Calculated properties

1. PB$_{3}$O$_{6}$ in C2: DFT (LDA) E$_{form}$ -2.43 eV/atom
2. Ga$_{2}$Zn$_{2}$TbSr in P-3m1: PET-OMat-S (machine-learned potential) elastic stiffness c44 22.28 GPa, Poisson's ratio (Voigt–Reuss–Hill average) 0.211, isotropic aggregate V$_{P}$ 3.766 km/s, speed of sound (shear waves, polycrystal) 2.280 km/s, Θ$_{D}$ (elastic) 263.9 K
3. CdGeN$_{2}$ in I-42d: BEEF-vdW E$_{form}$ 0.08 eV/atom
4. ZrSnSe$_{3}$Te in P3m1: DFT-HSE06 computed electronic band gap 0.00 eV
5. WMo$_{3}$O$_{12}$ in P1, +3% (001) biaxial strain: DFT-PBEsol static ε$_{r}$ 49.7
6. Li3VS2Se2 in Cmm2: r2SCAN+D3(BJ)-ATM static ε$_{r}$ 4.3
7. Sr3Ag2Cd2P4 in P-3m1: DFT-PBEsol mass density 5.481 g/cc, mean nearest-neighbour distance 2.721 Å, length of lattice vector a 4.337 Å, lattice parameter c 15.39 Å, mean distance between the cadmium site and the 4 closest atoms 2.656 Å
8. Cu$_{5}$Co in P4/mmm: DFT-HSE06 (remark: without LO-TO splitting) highest optical phonon frequency at Γ 235 cm⁻¹
9. GeSi$_{3}$ in P-6m2, -1% (0001) biaxial strain: r2SCAN-L V/N 20.3 Å³ per atom
10. Al$_{3}$PAs$_{2}$ in I-4m2: DFT-PBEsol bulk modulus 77 GPa
11. CuNiMg in Imma: TM electronic density of states near the Fermi level (within about 0.2 eV) 0.566 states/eV per atom
12. BiIn$_{2}$SbS$_{2}$ in Cm, -3% [010] uniaxial strain, lateral dimensions fixed: vdW-DF3-opt1 computed minimum direct band gap 0.468 eV
13. Ni$_{2}$Re in Cmcm: DFT-PBEsol lowest zone-center optical phonon frequency (negative if imaginary) 135.6 cm⁻¹
14. PtSn$_{2}$Te$_{6}$ in P-3m1: rVV10 (remark: without LO-TO splitting) highest optical phonon frequency at Γ 148 cm⁻¹
15. Ba$_{2}$SrBr$_{5}$Cl in Cm: B1WC computed minimum direct band gap 5.684 eV
16. Mn$_{2}$CaP$_{2}$ in P-3m1, -0.75% strain applied along the [0001] axis: HISS largest atomic spin magnetic moment 4.572 μB [expt.: Mn2CaP2 (P-3m1): ordered moment = 4.2 μB (for Mn, give or take 0.5, at a low temperature, by neutron diffraction, on a single crystal)]
17. K2Li2SeTe in P4mm, +1.2% uniaxial strain along [110]: DFT (LDA) static ε$_{r}$ 8.4
18. NbInF$_{6}$ in Fm-3m: DFT-r2SCAN (remark: without LO-TO splitting) highest optical phonon frequency at Γ 667 cm⁻¹
19. Al$_{3}$In$_{2}$N$_{5}$ in R3m, at 10 GPa: GW (G₀W₀@HSE06) computed minimum direct band gap 2.687 eV
20. B2 AuMg in Pm-3m, +0.75% biaxial strain in the (001) plane: DFT-PBEsol electronic density of states near the Fermi level (within about 0.2 eV) 0.282 states/eV per atom, average Fermi velocity 13.42 10⁵ m/s, strain energy 0.081 meV atom⁻¹, average in-plane stress (tensile positive) 0.317 GPa
21. Pt$_{7}$Co in Fm-3m: DFT (LDA) largest atomic spin magnetic moment 1.981 μB
22. AgCuFr$_{2}$O$_{4}$ in Amm2: DFT-HSE06 distance from O to its farthest first-shell neighbor 1.979 Å
23. Cu$_{2}$ThSr$_{2}$S$_{5}$ in C2/m: rev-vdW-DF2 E$_{form}$ -1.68 eV/atom
24. L10 IrTi: GAM computed electronic band gap 0.00 eV [expt.: IrTi (phase not stated): band gap = 0 eV (a metal, no gap)]
25. In$_{4}$Al$_{3}$P$_{6}$Bi in Cm: TASK (remark: doubtful) conduction-band effective mass 0.16 m0
26. Hg$_{3}$CdO$_{4}$ in Pm, -2% (010) biaxial strain: HSE06+D3(BJ) computed minimum direct band gap 2.260 eV, strain energy 7.119 meV atom⁻¹, average in-plane stress (tensile positive) -3.995 GPa
27. ZnMg$_{3}$O$_{4}$ in Pmmm, at 12 GPa: DFT-PBEsol V/N 8.9 Å³ per atom
28. Ca4OS3 in Pmn21: DFT-r2SCAN V/N 25.2 Å³ per atom
29. AlCu$_{2}$Ni$_{2}$ in I4/mmm: EAM (force field) lowest zone-center optical phonon frequency (negative if imaginary) 132.6 cm⁻¹
30. Pt3Ag2 in P-3m1: DFT (LDA) E$_{form}$ -0.01 eV/atom
31. ScTeH in P-6m2: mTASK hole eff. mass (directional harmonic avg.) 0.196 m0
32. GaCuPdIr in F-43m, -1% (001) biaxial strain: HSEsol+SOC computed electronic band gap 0.00 eV